First-principles data

Calculations on NbCuO3 in C2/m, monoclinic (biaxial ε_∥ = +1.6%, (001) plane) with HSE06 yield a computed minimum direct energy gap of 2.173 eV. Measurements on unstrained NbCuO3 (C2/m) find a smallest direct gap of 2.09 eV (powder, diffuse reflectance). With LDA, we obtain for C2HgN2 in I-42d (at 1 GPa) a computed minimum direct energy gap of 4.218 eV. Calculations on AlGaTeS in P3m1, trigonal (-2.4% equibiaxial strain in (0001), other strain components zero) with r2SCAN+rVV10 yield a computed minimum direct energy gap of 1.292 eV. With PBEsol, we obtain for cubic HfCs2Br6 a computed minimum direct energy gap of 3.185 eV. With PBEsol, we obtain for LaLiNI in R3m, rhombohedral a computed minimum direct energy gap of 2.164 eV. Calculations on zinc-blende GaN with rMS-RPBEl yield a computed minimum direct energy gap of 1.721 eV. In experiments on it, the band gap is 3.3 eV (cubic). Calculations on AlIn3Sb4 in I-42m, tetragonal with HSE06 yield a computed minimum direct energy gap of 0.768 eV. Calculations on CdCa2SeO6 in R-3, rhombohedral with r2SCAN+D3(BJ) yield a computed minimum direct energy gap of 2.435 eV. Calculations on In4PAsSb2 in Pmm2, orthorhombic with HSE06 yield a computed minimum direct energy gap of 0.361 eV. Calculations on ScInN2 in I-42d, tetragonal with HSE06 yield a computed minimum direct energy gap of 3.423 eV. With HSE06, we obtain for PbCd4Te5 in R3m, rhombohedral a computed minimum direct energy gap of 1.612 eV. With HSE06, we obtain for MoMgSrBaO6 in F-43m, cubic (external pressure of 10 GPa) a computed minimum direct energy gap of 3.590 eV.